| Crystal | Space group | System | Method | Remark | Result | experiment |
|---|---|---|---|---|---|---|
| rhombohedral CdAlAsSe | R3m | (0001) in-plane biaxial strain of -3%, no out-of-plane cell relaxation | B3PW91 | - | calculated bandgap 2.4 eV | - |
| monoclinic ZrS2Br2 | C2/m | - | HSE06+D3 | - | calculated bandgap 2.4 eV | - |
| scheelite YNbO4 | - | - | PBEsol | without LO-TO splitting | highest Γ-point phonon frequency 785 cm^-1 | YNbO4 (M fergusonite (monoclinic), C2/c): highest zone-centre phonon = 815 cm⁻¹ (powder, Raman-active modes only, Raman spectroscopy) |
| Sr2PbO4-type Cd2SnO4 | - | +2.4% equibiaxial strain in (100) | HSE06 | - | atomic volume 13 Å³ per atom | unstrained Cd2SnO4 (Pbam): volume = 12.51 Å³/atom (diffraction) |
| trigonal MoWSe2Te2 | P3m1 | - | r2SCAN+rVV10 | - | calculated bandgap 0.9 eV | - |
| monoclinic SrZrP2O8 | C2/m | - | r2SCAN0 | - | calculated bandgap 7.1 eV | - |
| Be3Zn3S5Se | P3m1 | +1% biaxial strain in the (0001) plane | PBEsol | - | static dielectric constant κ 9 | - |
| orthorhombic NbWGe2Si2 | Cmmm | - | r2SCAN | - | density of states N(E) averaged over approximately E_F ± 0.2 eV 0.251 states/eV per atom; directionally averaged bare plasma frequency 4.252 eV; ⟨ρλ⟩ (orientational average) 18.23 10⁻¹⁶ Ω m² | - |
| tetragonal TaGa2Al3 | P-4m2 | - | SevenNet-0 (machine-learned potential) | - | atomic volume 17 Å³ per atom | - |
| rhombohedral Ca2AuO2I | R-3m | - | PBEsol | - | bulk modulus K 58 GPa | - |
| orthorhombic KNa2ZnH5 | Immm | - | AFQMC | - | E_coh 1.968 eV atom⁻¹ | - |
| Na2LiRhH6 | P-3m1 | - | r2SCAN | - | electron effective mass 0.56 m_e | - |